According to PET-OMAD-S (machine-learned potential), HfTiSi2O8 in Immm has a volume per atom of 9.6 A^3/atom. According to r²SCAN, MgSnGe2N4 in Cm (at 10 GPa) has a volume per atom of 12.4 A^3/atom. According to r²SCAN, Au$_3$AsSe$_3$ in R3c, #161 has a volume per atom of 24.3 A^3/atom. According to GGA-PBEsol, In$_2$O$_3$ in P$\bar{3}$m1, #164 has a volume per atom of 12.4 A^3/atom. Experiment gives In2O3 (R-3c) a volume of 12.61 Å³/atom (diffraction). According to LDA, ordered Mg$_{0.75}$Zn$_{0.25}$O in Pm$\bar{3}$m, #221 (at p = 10 GPa) has a volume per atom of 8.7 A^3/atom. At the GGA-PBEsol level, PbSnSeTe in P4/mmm, #123 (biaxially strained by +3% in the (001) plane) shows a volume per atom of 31.8 A^3/atom. At the PET-OMat-S (machine-learned potential) level, AuCu$_6$ in R$\bar{3}$m, #166 (-1.5% uniaxial strain parallel to [0001]) shows a volume per atom of 12.9 A^3/atom. According to PET-OMAD-S (machine-learned potential), Ta$_2$Nb$_3$MoC$_6$ in P3m1, #156 has a volume per atom of 10.9 A^3/atom.